Mn2Ga2S5 in P-3m1 | optB88-vdW (remark: not the ground state) | volume 20 Å^3/atom
NaHgBiS4 (sodium mercury bismuth sulfide) in I-4 | PBEsol (remark: doubtful) | average electronic part of the relative permittivity 6.779 | direction-averaged n(0) 2.604
In3Al4P4As3 in R3m, at 4 GPa | PBEsol | lowest zone-center optical phonon frequency (negative if imaginary) 30.35 cm^-1
Ni3Se5O in R3 | rVV10 | theoretical band gap 0.0 eV
PdSnBi2 in Cmmm | r²SCAN+SOC | volume 27 Å^3/atom
Sc2PSe in P4/mmm | PBEsol | lowest zone-center optical phonon frequency (negative if imaginary) 113.5 cm^-1 | phonon-limited basal-plane resistivity at 300 K 17.23 μΩ·cm | phonon-limited resistivity along the c axis at 300 K 16.44 μΩ·cm | EPC constant λ 0.297 | electronic MFP λ_e (T = 300 K) 8.612 nm
Rb2AgAuS2 in P-6m2 | r²SCAN+D3(BJ) | volume 26 Å^3/atom
gray tin (tin), +2.4% biaxial strain in the (001) plane | GFN1-xTB (tight binding) | volume 35 Å^3/atom [measured: unstrained Sn (Fd-3m): volume = 34.19 Å³/atom (diffraction)]
Cs2TlCl3 in Immm | MACE-MPA-0 (machine-learned potential) | lowest zone-center optical phonon frequency (negative if imaginary) -48.09 cm^-1
In2Ga2STe3 in P3m1 | HISS | theoretical min. direct gap 1.226 eV
BaAu2SnTe2Se2 in C2 | BEEF-vdW | ΔE_f -0.7 eV/atom
Ag7P (silver phosphide) in Fm-3m | MS2 (remark: doubtful: it includes the strain energy of another functional's geometry) | ΔE_f 0.1 eV/atom